Calculated properties

DFT-r2SCAN run on IrN2Sr2 (space group I4/mmm) finished: bulk elastic modulus = 77 GPa
DFT-r2SCAN run on rock-salt LaSb (space group Fm-3m), no spin finished: bulk elastic modulus = 56 GPa; vs measured: LaSb (Fm-3m): bulk modulus = 71.5 GPa (powder, high-pressure X-ray diffraction)
DFT-r2SCAN run on Ni2SiZn3 (space group Fd-3m) finished: bulk elastic modulus = 153 GPa
DFT-r2SCAN run on LiOsIr2 (space group Imm2) finished: bulk elastic modulus = 265 GPa
r2SCAN+rVV10 run on BBaKO3 (space group C2/m) finished: bulk elastic modulus = 71 GPa
r2SCAN+rVV10 run on Ba2SSe3Si (space group P2_1/m) finished: bulk elastic modulus = 30 GPa
r2SCAN+U run on Ni2Co(PO4)2 (space group P21) finished: bulk elastic modulus = 109 GPa
DFT-r2SCAN run on quaternary Heusler CoFeGaMn finished: bulk elastic modulus = 136 GPa